Task: estimate the PBE0-1/3+SOC result for BiTeF (space group P63mc) (+2% biaxial strain in the (0001) plane).
Answer: mean atomic volume 29.1 Å3/atom

Q: What does hybrid DFT (HSE06) give for LaIrP (space group I41md)?
A: The mean atomic volume is 20.4 Å3/atom.

Task: estimate the hybrid DFT (HSE06) result for Ca3MgCu2 (space group P4/mmm).
Answer: mean atomic volume 26.3 Å3/atom

Q: What does DFT (PBEsol) give for CaPdGa2Sn (space group I4mm)?
A: The mean atomic volume is 20.8 Å3/atom.

Q: What does rev-vdW-DF2 give for Cd2SnS3 (space group Immm)?
A: The mean atomic volume is 22.4 Å3/atom.

Q: What does PBEsol+D3(BJ) give for LiTlS2 (space group P-4m2)?
A: The mean atomic volume is 22.3 Å3/atom.

Q: What does hybrid DFT (HSE06) give for YGaN2 (space group P2/m)?
A: The mean atomic volume is 12.1 Å3/atom.

Task: estimate the r²SCAN+SOC result for YTlGeI6 (space group P312).
Answer: mean atomic volume 43.7 Å3/atom

Measurements on PtAs2 (Pa-3) find a volume of 17.70 Å³/atom (diffraction).
Q: What does DFT (PBEsol) give for PtAs2 (space group Pa-3)?
A: The mean atomic volume is 17.9 Å3/atom.

Q: What does DFT (LDA) give for CoZnSb (space group F-43m)?
A: The mean atomic volume is 15.9 Å3/atom.

Task: estimate the BEEF-vdW result for ordered NbTaGe0.5Si0.5 (space group P4mm).
Answer: mean atomic volume 17.2 Å3/atom

Measurements on YSi2 (P6/mmm) find a volume of 17.53 Å³/atom (diffraction).
Task: estimate the DFT (PBEsol) result for AlB2-type YSi2.
Answer: mean atomic volume 18.6 Å3/atom

Task: estimate the SCAN result for ordered In0.5Al1.5NAs (space group P3m1).
Answer: mean atomic volume 17.3 Å3/atom

Q: What does PET-OMAD-S (machine-learned potential) give for Ag3PSe4 (space group P-43m)?
A: The mean atomic volume is 24.3 Å3/atom.

Q: What does PET-OMat-S (machine-learned potential) give for Sc2Ni4BCSi2 (space group Amm2)?
A: The mean atomic volume is 11.7 Å3/atom.

Task: estimate the GAM result for RuIrGa2 (space group P4/mmm).
Answer: mean atomic volume 13.9 Å3/atom

Task: estimate the HSE12s result for Y2Rh3Si (space group R-3m).
Answer: mean atomic volume 17.0 Å3/atom

Task: estimate the DFT (r2SCAN) result for Zr2S (space group P63/mmc).
Answer: mean atomic volume 20.4 Å3/atom

Q: What does HISS give for Sb2CrO2Te3 (space group I4/mmm)?
A: The mean atomic volume is 21.2 Å3/atom.

Task: estimate the DFT (r2SCAN) result for YZr2 (space group R-3m).
Answer: mean atomic volume 26.2 Å3/atom

In the lab, ZrN (Fm-3m) shows a volume of 11.99 Å³/atom (diffraction).
Q: What does DFT (LDA) give for cubic ZrN?
A: The mean atomic volume is 11.6 Å3/atom.

Q: What does hybrid DFT (HSE06) give for Gd2Cu2GeSn (space group P-6m2)?
A: The mean atomic volume is 21.2 Å3/atom.

Task: estimate the DFT (r2SCAN) result for Cd4Hg2S4TeSe (space group P1).
Answer: mean atomic volume 27.6 Å3/atom

Task: estimate the DFT (LDA) result for Ir3Pt (space group R-3m).
Answer: mean atomic volume 14.1 Å3/atom